{"compound": "TiVGe2Si2", "space_group": "No. 22", "system": "on the lattice of TiNbGe2Si2", "method": "DFT-PBEsol", "N(E) within ~0.2 eV of E_F [states/eV per atom]": 0.405, "Drude plasma energy ħω_p averaged over directions [eV]": 3.618, "directionally averaged resistivity–mean free path product [10⁻¹⁶ Ω m²]": 19.78}
{"compound": "LiCu2VSe2S2", "space_group": "No. 3", "method": "DFT (LDA)", "remark": "doubtful", "ε_s": 7}
{"compound": "ScSeF", "space_group": "C2/m", "system": "+2.25% biaxial strain in the (001) plane", "method": "rVV10", "calculated smallest direct gap [eV]": 1.741}
{"compound": "Hf3Al2B4 (hafnium aluminum boride)", "space_group": "No. 155", "method": "RPA@r2SCAN", "ΔH_f [eV per atom]": -0.5}
{"compound": "ZnAl2O4 (zinc aluminum oxide)", "space_group": "No. 63", "method": "hybrid DFT (HSE06)", "cell volume per atom [Å³ per atom]": 9, "experiment": "ZnAl2O4 (Fd-3m): volume 9.46 Å³/atom (diffraction)"}
{"compound": "ordered In0.6Al0.4As0.4Sb0.6", "space_group": "No. 44", "method": "vdW-DF3-opt1", "ΔH_f [eV per atom]": -0.2}
{"compound": "ordered Mg0.5Cd0.5Te", "space_group": "No. 123", "method": "PET-OMAD-S (machine-learned potential)", "remark": "without LO-TO splitting", "highest phonon wavenumber at q = 0 (without LO–TO splitting) [cm-1]": 163}
{"compound": "Au2AgZn", "space_group": "P4/mmm", "method": "DFT (r2SCAN)", "phonon-limited in-plane resistivity ρ_ab at 300 K [μΩ·cm]": 5.028, "phonon-limited resistivity along the c axis at 300 K [μΩ·cm]": 6.253, "electron-phonon coupling parameter": 0.339, "electron mean free path (EMFP) at 300 K [nm]": 17.82}
{"compound": "intermetallic Ti8Mo2NiPt", "space_group": "No. 139", "system": "+0.75% biaxial strain in the (100) plane", "method": "EAM (force field)", "lowest Γ-point phonon frequency excluding acoustic modes (imaginary reported as negative) [cm-1]": 58.31}
{"compound": "ordered Mg0.5Cd0.25Zn0.25Se", "space_group": "No. 8", "method": "hybrid DFT (HSE06)", "highest Γ-point phonon frequency of the simulation cell [cm-1]": 296.4, "mixing enthalpy with respect to Cm Cd3ZnSe4 and Cm Mg3ZnSe4 [meV/atom]": 2.289}
{"compound": "ordered AgSn0.5Ge0.5Br3", "space_group": "No. 146", "system": "-3% uniaxial strain along [0001]", "method": "DFT-PBEsol", "E_strained − E_unstrained [meV/atom]": 1.093, "uniaxial stress (tension positive) [GPa]": -0.394}
{"compound": "B1 CdS", "system": "-0.5% biaxial strain in the (110) plane", "method": "DFT-PBEsol", "cell volume per atom [Å³ per atom]": 20, "experiment": "unstrained CdS (F-43m): volume 24.81 Å³/atom (diffraction)"}
{"compound": "tetragonal ZrO2", "system": "at 15 GPa", "method": "GLLB-SC", "calculated electronic band gap [eV]": 7.2, "experiment": "ZrO2 (tetragonal, P42/nmc) at ambient pressure: band gap 5.8 eV"}
{"compound": "AlN (aluminum nitride)", "space_group": "No. 136", "method": "DFT (r2SCAN)", "ΔH_f [eV per atom]": -1.7, "experiment": "AlN (P63mc): formation enthalpy -76.1 kcal/mol (298 K, dissociation pressure)"}
{"compound": "NiRe2O8 (nickel rhenium oxide)", "space_group": "No. 164", "method": "RS-DDH", "calculated electronic band gap [eV]": 5.7}
{"compound": "InAl2As3 (indium aluminum arsenide)", "space_group": "No. 44", "method": "DFT (r2SCAN)", "cell volume per atom [Å³ per atom]": 25}
{"compound": "SrAu2", "space_group": "Fd-3m", "method": "PET-MAD-S 1.6 (machine-learned potential)", "cell volume per atom [Å³ per atom]": 23, "experiment": "SrAu2 (Imma): volume 24.15 Å³/atom (diffraction)"}
{"compound": "B2NP", "space_group": "P-4m2", "system": "+1.6% biaxial strain in the (001) plane", "method": "DFT-PBEsol", "cell volume per atom [Å³ per atom]": 9}
{"compound": "TiGeSi", "space_group": "No. 15", "method": "mBEEF", "N(E) within ~0.2 eV of E_F [states/eV per atom]": 0.354}
{"compound": "intermetallic CoNi2Ga", "space_group": "No. 123", "system": "-1% uniaxial strain along [001]", "method": "PBEsol+SOC", "N(E) within ~0.2 eV of E_F [states/eV per atom]": 1.220, "maximum spin magnetic moment on a single atom [μB]": 1.337, "largest orbital moment magnitude on any atom [μB]": 0.106}
{"compound": "intermetallic Nb6InBi", "space_group": "No. 200", "method": "DFT-PBEsol", "a [Å]": 5.289, "mass density [g/cm3]": 9.890, "avg. NN distance r_NN [Å]": 2.711}
{"compound": "ordered Sc0.75In0.125Ga0.125N", "space_group": "No. 160", "method": "DFT (r2SCAN)", "cell volume per atom [Å³ per atom]": 11}
{"compound": "Li2AuSi (lithium gold silicide)", "space_group": "No. 216", "method": "DFT (LDA)", "N(E) within ~0.2 eV of E_F [states/eV per atom]": 0.255, "mean Fermi speed [10⁵ m/s]": 9.685}
{"compound": "WSSe", "space_group": "P-3m1", "system": "-1.6% biaxial strain in the (0001) plane", "method": "PET-OMat-S+D3(BJ) (machine-learned potential)", "cell volume per atom [Å³ per atom]": 18}